Rh2O3 in R-3c / revTPSS / me*: 2.77 m₀
Ga3Al3N5As in Cm / PBE+D4 / DOS near EF (about ±0.4 eV): 0.048 states/eV per atom
GaAlO3 in R3c, +1% uniaxial strain along [1-100] / DFT-PBEsol / a-axis length: 4.920 Å / cell length c: 13.17 Å / mass density: 5.256 g/cc / mean nearest-neighbor separation: 1.885 Å / d_min(O–first shell): 1.872 Å / maximum first-shell bond length around oxygen: 2.106 Å
MoSSe, free-standing 2D crystal / DFT-PBE (remark: without LO-TO splitting) / highest phonon wavenumber at q = 0 (without LO–TO splitting): 372 cm⁻¹
c-BP / DFT-r2SCAN / theoretical bandgap energy: 1.4 eV; vs expt.: band gap = 2.0 eV (adamantine, 300 K)
K-Bi compound K3Bi in Fm-3m, under 2 GPa pressure / DFT-PBEsol (remark: doubtful) / hole eff. mass (directional harmonic avg.): 0.302 m₀
AlN in F-43m, +1% uniaxial strain along [001] / DFT-PBE / average volume per atom: 11 Å³ per atom; vs expt.: unstrained AlN (P63mc): volume = 10.43 Å³/atom (diffraction)
barium copper molybdenum selenide Ba2CuMoSe6 in I4/m / r²SCAN+rVV10 / spin polarization near the Fermi level: 80.25 % / maximum atom-resolved spin moment: 1.379 μ_B
TiTaSi2 in Pm / DFT-PBE / softest optical mode frequency at q = 0 (negative if unstable): -35.66 cm⁻¹
ordered Cd0.5Zn0.5O in R3m, -1% biaxial strain parallel to (0001) / PBE+D3(BJ) / energy difference ΔE with respect to the unstrained lattice: 1.352 meV/atom / mean in-plane stress (negative in compression): -1.544 GPa
Hf2ZrCN2 in P-3m1, +3% uniaxial strain parallel to [0001] / DFT-r2SCAN / average volume per atom: 12 Å³ per atom
GeSb2Se2Te2, free-standing 2D crystal, biaxially strained in plane by +3.6% / DFT-PBEsol / mean nearest-neighbor separation: 2.872 Å / vertical height h between the lowest and highest atoms: 10.25 Å / d_min(Ge–first shell): 2.677 Å / maximum first-shell bond length around germanium: 2.677 Å